[DFT-r2SCAN] monoclinic LiFeW2O8 [C2/c, #15] (remark: not the ground state): maximum spin magnetic moment on a single atom = 4.032 Bohr magnetons; vs measured: ordered moment 4.2 μB (for Fe, give or take 0.1, the amplitude of a nearly circular cycloid, at 5 K, by neutron diffraction, on a powder)
[rVV10] monoclinic Hf2TiS5Se [Cm, #8], freestanding sheet, layer count 2: CBM depth below vacuum = 5.63 eV
[DFT-PBEsol] BaCa3Pd [Pm-3m], Cd substituting for Pd, 1 in 8: DOS near E_F (about ±0.4 eV) = 0.925 states/eV per atom
[DFT-PBEsol] Hf4Se, (100) film, about 8 Å thick, with Sn for the outermost Hf: mean NN distance = 2.863 Å, out-of-plane distance between the outermost atoms = 6.451 Å, nearest-neighbour separation between a substitutional atom and the host film = 2.972 Å
[DFT-r2SCAN] BaPt4In6 [P-6m2], neutral In vacancy (12-fold site), 33-atom cell, from the pure elements: ΔE_f = 1.63 eV
[PET-OMat-S (machine-learned potential)] tetragonal Y5PdAl4 [P4/mmm, #123], neutral interstitial C (C(i)), 40-atom host supercell, chemical potentials taken from the elemental phases: ΔE_f = -0.34 eV
[DFT-HSE06] M'-yttrium orthotantalate, Ir-on-Ta substitution (IrTa), 1 out of 4: theoretical max. energy gap near E_F = 1.759 eV, theoretical HOMO-LUMO gap = 1.551 eV, total magnetization of the cell = 2 Bohr magnetons, maximum spin magnetic moment on a single atom = 0.938 Bohr magnetons; vs measured: YTaO4 (P2/c): optical gap 5.1 eV (at an unstated temperature, from absorption and luminescence, on a powder)
[DFT-PBEsol] triclinic Zn3CoTe4O12 [P-1, #2]: magnetization M = 0.15 Bohr magnetons per atom
[DFT (LDA)] orthorhombic Ga2BiSbO8 [Cmmm, #65], neutral antisite Ga on the Bi sublattice (GaBi), supercell of 48 atoms: theoretical max. energy gap near E_F = 0.655 eV, theoretical HOMO-LUMO gap = 0.024 eV
[DFT (LDA)] trigonal Ca3STe2 [P-3m1, #164], (11-20) surface plane, 8.6-Å-thick slab: valence band maximum below the vacuum level = 4.69 eV
[DFT-HSE06] hexagonal Nb2W5C7 [P-6m2, #187], N-on-C substitution (NC) (site 2 of 4), x_N = 3.57%: DOS near E_F (about ±0.4 eV) = 0.241 states/eV per atom
[mBEEF] trigonal Pt3ZrTeSe7 [P3m1, #156], Br-on-Se substitution (BrSe) (site 7 of 7), 1 out of 21 (remark: doubtful: it includes the strain energy of another functional's geometry): substitutional energy = 0.72 eV
[GW (G₀W₀@HSE06)] two-layer pseudowollastonite (monocalcium silicate) [C2/c, #15]: theoretical max. energy gap near E_F = 7.761 eV, theoretical HOMO-LUMO gap = 7.761 eV
[r2SCAN+rVV10] FrNa2P [Pmmn], Sb substituting for P, 1 in 8: theoretical max. energy gap near E_F = 0.382 eV, theoretical HOMO-LUMO gap = 0.382 eV
[r2SCAN+rVV10] tetragonal CaNiAsN [P4/nmm, #129], (100) surface plane, 5.5-Å-thick slab: specific surface energy = 1.40 J/m²
[DFT-r2SCAN] SrRhGe3 [I4mm], (100) surface, 8.8 Å film: mean NN distance = 2.600 Å, extent of the slab's atomic coordinates along the surface normal = 6.680 Å, shortest interatomic distance = 2.397 Å
[rev-vdW-DF2] monoclinic Pd5Sn [C2/m, #12], (100) surface plane, 12.4-Å-thick slab (remark: doubtful: it includes the strain energy of another functional's geometry): specific surface energy = 1.74 J/m²
[DFT-r2SCAN] CaCoAsO4F [C2/c]: maximum spin magnetic moment on a single atom = 2.643 Bohr magnetons
[r2SCAN+D3(BJ)-ATM+SOC] Zr3Nb2N5 [C2/m], (100) surface, 4.6 Å film: workfunction = 4.33 eV
[r2SCAN+D3(BJ)-ATM] cubic Fr4ClBr3 [Pm-3m, #221]: theoretical max. energy gap near E_F = 4.492 eV, theoretical HOMO-LUMO gap = 4.492 eV
[DFT-PBEsol] CaY2Zn2, film with its surfaces parallel to the (100) planes, ~12 Å thick, indexed on the ordered crystal's axes, outermost Y replaced by Er: workfunction = 3.22 eV
[DFT-PBEsol] tetragonal SrMgAgSn2 [I-4m2, #119]: bulk elastic modulus = 50 GPa
[SCAN+rVV10] Y3PdCu2 [P4/mmm], (110) surface, 9.7 Å film (remark: doubtful: it includes the strain energy of another functional's geometry): specific surface energy = 1.28 J/m²
[HISS] cubic Cs2RbScF6 [Fm-3m, #225] (remark: doubtful: it includes the strain energy of another functional's geometry): excess enthalpy over a mechanical mixture of Fm-3m Cs3ScF6 and Fm-3m Rb3ScF6 = -34.51 meV/atom
[MACE-MPA-0 (machine-learned potential)] rhombohedral Y2VIr3 [R-3m, #166], neutral antisite Y on the vanadium sublattice (Y(V)), 24-atom host supercell, chemical potentials taken from the elemental phases: ΔE_f = 1.18 eV
[rMS-RPBEl] tetragonal VRu3Si2 [P4/mmm, #123] (remark: doubtful: it includes the strain energy of another functional's geometry): ΔE_f = -0.60 eV atom⁻¹
[PET-OMat-S (machine-learned potential)] monoclinic Sr2Pt2In [C2/c, #15]: ΔE_f = -0.82 eV atom⁻¹
[DFT-HSE06] AuInBi [C2/m]: DOS near E_F (about ±0.4 eV) = 0.306 states/eV per atom
[DFT-r2SCAN] hexagonal TiCoAl [P6_3/mmc, #194], Ga-on-Al substitution (GaAl) (site 1 of 2), 1 out of 12: unit-cell edge length a = 4.171 Å, lattice parameter c = 10.71 Å, mean dopant-site bond length (CN = 14) = 2.727 Å, ΔV/V (per-atom volumes) = -0.064 %
[DFT-r2SCAN] tetragonal ScPd7Ga2 [I4/mmm, #139]: unit-cell edge length a = 4.046 Å, lattice parameter c = 19.62 Å, crystallographic density D_x = 9.613 g cm⁻³, mean NN distance = 2.566 Å, shortest interatomic distance = 2.505 Å
[BEEF-vdW] tetragonal PtNiSi [P4/nmm, #129]: DOS near E_F (about ±0.4 eV) = 0.201 states/eV per atom
[DFT-r2SCAN] triclinic Zn7S6Te [P1, #1], P-on-S substitution (PS) (site 5 of 6), 1 out of 12 (remark: doubtful): theoretical max. energy gap near E_F = 1.786 eV